Simulation summary

[AM05] IrGe in Pnma (remark: doubtful: it includes the strain energy of another functional's geometry): ΔHf = -0.3 eV atom⁻¹ [experimental value: formation enthalpy -66.2 kJ/mol (by direct synthesis calorimetry)]